Calculated properties

When t-tellurium (under biaxial strain of -1% in the (0001) plane) is calculated with DFT (LDA), the lowest optical phonon at the zone centre (negative if imaginary) is 79.08 cm⁻¹. When Pd2Co5Mn (No. 156) is calculated with MACE-MPA-0 (machine-learned potential), the lowest optical phonon at the zone centre (negative if imaginary) is 42.04 cm⁻¹. We ran SevenNet-l3i5 (machine-learned potential) on PtFe2MnB2 (No. 35) and found that its lowest optical phonon at the zone centre (negative if imaginary) is -112.4 cm⁻¹. We ran DFT (PBEsol) on NiY2SiS6 (No. 123) and found that its lowest optical phonon at the zone centre (negative if imaginary) is -159.8 cm⁻¹. We ran MACE-MPA-0 (machine-learned potential) on copper aluminium ditelluride (CuAlTe2) (No. 156) (under 4 GPa pressure) and found that its lowest optical phonon at the zone centre (negative if imaginary) is 34.76 cm⁻¹. Experiment gives YAlO3 (Pnma) at ambient pressure a refractive index of 1.95 and a size of the birefringence of 0.017 (single crystal, at 589 nm). Experiment gives YAlO3 (orthorhombic distorted perovskite (Pbnm), Pnma) at ambient pressure an electronic permittivity of 3.7 (single crystal, along c, 300 K, spectroscopic ellipsometry). We ran DFT (PBEsol) on yttrium monoaluminate (YAlO3) (No. 155) (under 6 GPa pressure) and found that its lowest optical phonon at the zone centre (negative if imaginary) is 120.4 cm⁻¹, its mean electronic relative permittivity is 3.964, its long-wavelength refractive index (mean over directions) is 1.991 and its birefringence (extraordinary less ordinary index) is -0.086. When TiAl2BaO6 (No. 155) is calculated with DFT (PBEsol), the lowest optical phonon at the zone centre (negative if imaginary) is -322.3 cm⁻¹, the mean electronic relative permittivity is 5.809 and the long-wavelength refractive index (mean over directions) is 2.410. When Ga2Ca (No. 194) (under biaxial strain of -1% in the (0001) plane) is calculated with PET-OMat-S (machine-learned potential), the lowest optical phonon at the zone centre (negative if imaginary) is 103.7 cm⁻¹. When ordered SrZr0.5Hf0.5O3 (No. 99) is calculated with MACE-MPA-0 (machine-learned potential), the lowest optical phonon at the zone centre (negative if imaginary) is 40.48 cm⁻¹. We ran DFT (LDA) on ordered Sn0.5Si0.5O2 (No. 65) and found that its lowest optical phonon at the zone centre (negative if imaginary) is 135.3 cm⁻¹ and its mean electronic relative permittivity is 4.034. When NaGa4 (I4/mmm) (-3.6% biaxial strain in the (001) plane, other dimensions held) is calculated with DFT (PBEsol), the lowest optical phonon at the zone centre (negative if imaginary) is 66.92 cm⁻¹. We ran DFT (PBEsol) on MgBaK2P2O8 (No. 164) and found that its lowest optical phonon at the zone centre (negative if imaginary) is 53.58 cm⁻¹, its mean electronic relative permittivity is 2.928, its long-wavelength refractive index (mean over directions) is 1.711 and its birefringence (extraordinary less ordinary index) is -0.001. When AgAsS2 (No. 166) is calculated with MACE-MPA-0 (machine-learned potential), the lowest optical phonon at the zone centre (negative if imaginary) is -68.82 cm⁻¹. When PbGe (No. 186) is calculated with rev-vdW-DF2, the lowest optical phonon at the zone centre (negative if imaginary) is 18.48 cm⁻¹. We ran GFN1-xTB (tight binding) on rock-salt titanium(III) nitride (No. 225) (uniaxial [001] strain of +2%) and found that its lowest optical phonon at the zone centre (negative if imaginary) is 234.9 cm⁻¹. When ordered In0.5Al0.5As0.5Sb0.5 (No. 6) is calculated with revPBE+D3(BJ), the lowest optical phonon at the zone centre (negative if imaginary) is 48.72 cm⁻¹. We ran MACE-MPA-0 (machine-learned potential) on a sheet of Pd5AlI2 (+1.5% uniaxial strain in its plane, at right angles to a shortest lattice vector, other dimensions held) and found that its lowest optical phonon at the zone centre (negative if imaginary) is 54.82 cm⁻¹. We ran DFT (PBEsol) on barium calcium tungsten oxide (Ba2CaWO6) (No. 87) and found that its lowest optical phonon at the zone centre (negative if imaginary) is 40.65 cm⁻¹, its mean electronic relative permittivity is 4.585, its long-wavelength refractive index (mean over directions) is 2.141 and its birefringence (extraordinary less ordinary index) is 0.018. We ran DFT (PBE) on GeSc2Te4 (No. 119) and found that its lowest optical phonon at the zone centre (negative if imaginary) is -39.15 cm⁻¹. We ran PBE+D3(BJ) on platinum disulphide (PtS2) (No. 164) (uniaxial [1-100] strain of +1%) and found that its lowest optical phonon at the zone centre (negative if imaginary) is 291.8 cm⁻¹. When Pd2Fe3 (No. 139) is calculated with EAM (force field), the lowest optical phonon at the zone centre (negative if imaginary) is 124.0 cm⁻¹. We ran PET-OMAD-S (machine-learned potential) on ordered Ta0.5Nb0.5C (No. 187) and found that its lowest optical phonon at the zone centre (negative if imaginary) is 86.93 cm⁻¹. We ran DFT (PBEsol) on ordered LiCl0.8Br0.2 (No. 139) (under 4 GPa pressure) and found that its lowest optical phonon at the zone centre (negative if imaginary) is 68.76 cm⁻¹. We ran PBE+D3(BJ) on AlB2N2P (No. 8) (uniaxial [001] strain of -0.5%) and found that its lowest optical phonon at the zone centre (negative if imaginary) is 178.3 cm⁻¹, its mean electronic relative permittivity is 5.940 and its long-wavelength refractive index (mean over directions) is 2.437. When cubic Laves phase Al2Lu is calculated with DFT (PBEsol), the lowest optical phonon at the zone centre (negative if imaginary) is 111.4 cm⁻¹. When 1T-HfSe2 (P-3m1) (+3% biaxial strain in the (0001) plane, other dimensions held) is calculated with PET-OMat-S+D3(BJ) (machine-learned potential), the lowest optical phonon at the zone centre (negative if imaginary) is 82.57 cm⁻¹. We ran PET-OMat-S (machine-learned potential) on Co2Mo (No. 194) and found that its lowest optical phonon at the zone centre (negative if imaginary) is 46.42 cm⁻¹. When NbP (P-6m2) is calculated with DFT (PBEsol), the lowest optical phonon at the zone centre (negative if imaginary) is 345.1 cm⁻¹. When beta-LiAl (Fd-3m) (-0.75% biaxial strain in the (001) plane) is calculated with revPBE, the lowest optical phonon at the zone centre (negative if imaginary) is 270.6 cm⁻¹. When Mg2LaPt9 (R-3m) is calculated with PET-OMat-S (machine-learned potential), the lowest optical phonon at the zone centre (negative if imaginary) is 24.36 cm⁻¹. We ran PET-OMat-S (machine-learned potential) on Ga2Ag3Au3 (No. 187) and found that its lowest optical phonon at the zone centre (negative if imaginary) is -27.90 cm⁻¹. We ran DFT (PBEsol) on Nb3AsP2 (No. 5) and found that its lowest optical phonon at the zone centre (negative if imaginary) is 132.5 cm⁻¹.